DFT results

Q: What does PET-OMAD-S (machine-learned potential) give for Cu6In2N (Fm-3m) (remark: without LO-TO splitting)?
A: The ω$_{max}$(Γ) is 398 1/cm.

Q: What does PET-OMat-S (machine-learned potential) give for MoPt3 (Pmmn) (remark: without LO-TO splitting)?
A: The ω$_{max}$(Γ) is 186 1/cm.

Task: estimate the r2SCAN result for Ag$_{3}$NbS$_{2}$TeSe (#8) (remark: without LO-TO splitting).
Answer: ω$_{max}$(Γ) 392 1/cm

Q: What does BEEF-vdW give for InAsS (P21/m) (+1.6% uniaxial strain along [100]) (remark: without LO-TO splitting)?
A: The ω$_{max}$(Γ) is 277 1/cm.

Q: What does PET-OMat-S (machine-learned potential) give for Tl$_{2}$SnMg$_{2}$Te$_{4}$ (thallium tin magnesium telluride) (#12) (remark: without LO-TO splitting)?
A: The ω$_{max}$(Γ) is 269 1/cm.

Task: estimate the MACE-MPA-0 (machine-learned potential) result for ordered In$_{0.6}$Al$_{0.4}$P$_{0.6}$As$_{0.4}$ (#44) (remark: without LO-TO splitting).
Answer: ω$_{max}$(Γ) 390 1/cm

Task: estimate the HSE06 result for Ca5Se4Te (I4/m) (remark: without LO-TO splitting).
Answer: ω$_{max}$(Γ) 231 1/cm

Q: What does MACE-MPA-0 (machine-learned potential) give for Sc4In2O (I4/mmm) (remark: without LO-TO splitting)?
A: The ω$_{max}$(Γ) is 417 1/cm.

Q: What does r2SCAN give for GaAl$_{2}$P$_{2}$Sb (#119) ((001)-plane biaxial strain: +3%) (remark: without LO-TO splitting)?
A: The ω$_{max}$(Γ) is 401 1/cm.

Task: estimate the PET-OMat-S (machine-learned potential) result for BeCu$_{2}$BrCl$_{3}$ (#8) ((010)-plane biaxial strain: -1.6%) (remark: without LO-TO splitting).
Answer: ω$_{max}$(Γ) 531 1/cm

Q: What does rVV10 give for In4SeS3 (Cm) (+0.5% biaxial strain in the (100) plane) (remark: without LO-TO splitting)?
A: The ω$_{max}$(Γ) is 281 1/cm.

Task: estimate the rVV10 result for 1T-silicon ditelluride (#164) (uniaxial strain ∥ [11$\bar{2}$0]: -2%) (remark: without LO-TO splitting).
Answer: ω$_{max}$(Γ) 265 1/cm

Task: estimate the r2SCAN result for TaCoGe (tantalum cobalt germanide) (#129) (+1.5% [001] uniaxial strain, lateral dimensions fixed) (remark: without LO-TO splitting).
Answer: ω$_{max}$(Γ) 318 1/cm

Task: estimate the HSE06 result for In$_{3}$P$_{2}$ (indium phosphide) (#166) (remark: without LO-TO splitting).
Answer: ω$_{max}$(Γ) 233 1/cm

Task: estimate the HISS result for YScCSe (#187) (remark: without LO-TO splitting).
Answer: ω$_{max}$(Γ) 599 1/cm

Q: What does r2SCAN+rVV10 give for Ti3Te4 (R-3m) (remark: without LO-TO splitting)?
A: The ω$_{max}$(Γ) is 244 1/cm.

Q: What does PBEsol give for SrMgSb (strontium magnesium antimonide) (#139) (remark: without LO-TO splitting)?
A: The ω$_{max}$(Γ) is 227 1/cm.

In experiments on BN (P63/mmc), the highest zone-centre phonon is 1366 cm⁻¹ (hexagonal, AA' stacking, Raman spectroscopy).
Q: What does rev-vdW-DF2 give for h-boron nitride (#194) (remark: doubtful: the differences between the cells may be largely numerical noise or rounding; without LO-TO splitting)?
A: The ω$_{max}$(Γ) is 1354 1/cm.

Task: estimate the rVV10 result for MoV$_{2}$S$_{6}$ (molybdenum vanadium sulfide) (#148) (+2.4% [11$\bar{2}$0] uniaxial strain, lateral dimensions fixed) (remark: without LO-TO splitting).
Answer: ω$_{max}$(Γ) 404 1/cm

Task: estimate the r2SCAN result for SiSn (P-6m2) (-2% biaxial strain in the (0001) plane) (remark: without LO-TO splitting).
Answer: ω$_{max}$(Γ) 451 1/cm

Q: What does PBEsol give for ordered W$_{1.5}$Mo$_{1.5}$Al (#155) (remark: without LO-TO splitting)?
A: The ω$_{max}$(Γ) is 354 1/cm.

Task: estimate the PBEsol result for Ra2LuBiO6 (Fm-3m) (remark: without LO-TO splitting).
Answer: ω$_{max}$(Γ) 663 1/cm

Q: What does HSE06 give for VSi2 (Fddd) (remark: without LO-TO splitting)?
A: The ω$_{max}$(Γ) is 508 1/cm.

Q: What does MACE-MPA-0 (machine-learned potential) give for LuP2O4Cl (P4/mmm) (remark: without LO-TO splitting)?
A: The ω$_{max}$(Γ) is 511 1/cm.

Q: What does r2SCAN give for TiTaGaC (titanium tantalum gallium carbide) (#164) ((0001)-plane biaxial strain: -3%) (remark: without LO-TO splitting)?
A: The ω$_{max}$(Γ) is 711 1/cm.

Q: What does PBEsol give for ordered Ba$_{0.5}$Sr$_{0.5}$ZnIn (#164) (remark: without LO-TO splitting)?
A: The ω$_{max}$(Γ) is 152 1/cm.

Task: estimate the PBEsol result for Rb$_{2}$KTcO$_{4}$ (rubidium potassium technetium oxide) (#82) (5 GPa) (remark: without LO-TO splitting).
Answer: ω$_{max}$(Γ) 820 1/cm

Task: estimate the r2SCAN+rVV10 result for ordered ZrSSe$_{0.5}$Te$_{0.5}$ (#156) (remark: without LO-TO splitting).
Answer: ω$_{max}$(Γ) 321 1/cm

Task: estimate the PET-OMat-S (machine-learned potential) result for Zn3MoN4 (Pmn21) (remark: without LO-TO splitting).
Answer: ω$_{max}$(Γ) 811 1/cm

Task: estimate the PBEsol result for ε1-copper germanide ((001)-plane biaxial strain: -1.5%) (remark: without LO-TO splitting).
Answer: ω$_{max}$(Γ) 258 1/cm

Q: What does r2SCAN give for Si5CGe4 (I-4m2) (+3.6% shear strain between [110] and [001]) (remark: without LO-TO splitting)?
A: The ω$_{max}$(Γ) is 560 1/cm.

Task: estimate the HSE06 result for the Ir-Pt-Ni compound Ir$_{2}$PtNi (#119) ((001)-plane biaxial strain: -0.75%) (remark: without LO-TO splitting).
Answer: ω$_{max}$(Γ) 240 1/cm